DFT-r2SCAN predicts that C6 Si3 Ti2 V1 (#156) (under uniaxial strain of -1% in the [112̄0] direction) has a volume of 11 Å³ per atom. DFT-r2SCAN predicts that Ag1 Cu1 Ir4 (#38) (under uniaxial strain of +1.2% in the [010] direction) has a volume of 14 Å³ per atom. DFT-HSE06 gives Ag2 As1 F5 O1 (#44) a volume of 18 Å³ per atom. optB88-vdW predicts that Ge2 Hf3 (#127) ((001) plane strained biaxially by -3.6%) has a volume of 18 Å³ per atom. DFT-PBEsol gives Hg2 Mg2 Sr1 (#139) a volume of 26 Å³ per atom. SevenNet-0 (machine-learned potential) gives Ba1 Cl12 Sn2 Sr1 (#166) a volume of 37 Å³ per atom. Experiment gives CsPbF3 (R3c) a volume of 21.84 Å³/atom (diffraction). LAK gives rhombohedral cesium lead fluoride a volume of 22 Å³ per atom. DFT-r2SCAN gives NaFeO6I (P312) (at 5 GPa) a volume of 11 Å³ per atom. PET-OMAD-S (machine-learned potential) gives Ti2NbSb (Ama2) a volume of 17 Å³ per atom. DFT-PBEsol gives Au1 Sb1 Te1 (#15) (remark: doubtful: it relaxed to a cell whose proportions differ from the given one's by over 8%) a volume of 26 Å³ per atom. In experiments on unstrained C4H5NO4S (P-1), the volume is 10.29 Å³/atom (150 K, diffraction). PET-MAD-S 1.6+D3(BJ) (machine-learned potential) gives C₄H₅NO₄S (#2) ((100) plane strained biaxially by +2%) a volume of 10 Å³ per atom. DFT-r2SCAN predicts that WPd3Cu2 (P4/mmm) (-2% biaxial strain in the (001) plane) has a volume of 14 Å³ per atom. DFT-r2SCAN predicts that O1 Pb2 Se1 (#129) has a volume of 25 Å³ per atom. Experiment gives C16H22N2O4S (P1) at ambient pressure a volume of 9.77 Å³/atom (173 K, diffraction). r2SCAN+D3(BJ) predicts that C₁₆H₂₂N₂O₄S (#1) (under 2 GPa pressure) has a volume of 8 Å³ per atom. MACE-MPA-0 (machine-learned potential) gives Ge1 Pt1 Si1 (#74) a volume of 18 Å³ per atom. In experiments on GaN (P63mc), the volume is 11.52 Å³/atom (diffraction). DFT-HSE06 gives rock-salt gallium nitride a volume of 9 Å³ per atom. MACE-MPA-0+D3(BJ) (machine-learned potential) gives Al2 Ba1 Hf1 O6 (#148) a volume of 14 Å³ per atom. DFT-PBEsol predicts that Hg3 S6 Te2 Zn5 (#156) (under uniaxial strain of -0.5% in the [0001] direction) has a volume of 24 Å³ per atom. DFT-r2SCAN gives Cr1 V11 (#65) a volume of 13 Å³ per atom. SevenNet-0 (machine-learned potential) gives Ge5 Se7 (#12) (under uniaxial strain of +2% in the [100] direction) a volume of 26 Å³ per atom. DFT-PBEsol gives In4 Te4 Zr1 (#2) (under uniaxial strain of +2% in the [001] direction) a volume of 30 Å³ per atom. DFT-HSE06 predicts that Ag1 F6 K1 Zn2 (#123) has a volume of 13 Å³ per atom. DFT-r2SCAN predicts that Fe1 O6 Ru1 Sb2 (#8) (under uniaxial strain of -4.5% in the [100] direction) has a volume of 13 Å³ per atom. BEEF-vdW predicts that Mn1 O6 Re1 Sr2 (#225) (under 4 GPa pressure) (remark: doubtful) has a volume of 12 Å³ per atom. SevenNet-0 (machine-learned potential) gives Mg3TaO4 (Cmmm) a volume of 10 Å³ per atom. Experimentally, unstrained Mn4Si7 (P-4c2) has a volume of 12.16 Å³/atom (diffraction). PET-OMAD-S (machine-learned potential) predicts that Mn4Si7 (P-4c2) (+0.8% uniaxial strain along [001]) has a volume of 12 Å³ per atom. As measured, C4H8N10O8 (P-1) has a volume of 9.79 Å³/atom (296 K, diffraction). vdW-DF2 gives C₄H₈N₁₀O₈ (#2) a volume of 10 Å³ per atom. In experiments on C22F14 (C2/m) at ambient pressure, the volume is 12.50 Å³/atom (diffraction). r2SCAN+D3(BJ) predicts that C22F14 (C2/m) (at 2 GPa) has a volume of 11 Å³ per atom. r2SCAN+D3(BJ) gives Ag1 Sb1 Sn1 (#216) a volume of 26 Å³ per atom. DFT-PBEsol gives Ge3 Li4 Sr1 (#123) a volume of 20 Å³ per atom. BEEF-vdW predicts that V10MnCuSi4 (I-42m) (at 20 GPa) has a volume of 12 Å³ per atom. DFT-HSE06 gives Cs2 Cu1 K1 Rb2 Sb2 (#166) ((101̄0) plane strained biaxially by -2%) a volume of 41 Å³ per atom.